Calculated properties

formula; functional; remark; result; experiment
dolerophanite (Cu₂O(SO₄)); RPBE; in its own antiferromagnetic order; magnetic moment 0.0 μ_B/atom; CuS0.5O2.5 (alloy, C2/m): saturation moment per atom = 0.0575 μB (along b, 1.5 K, neutron diffraction)
C15 LaPt₂; vdW-DF3-opt2; -; lattice parameter a 7.802 Å; a = 7.776 Å (C15)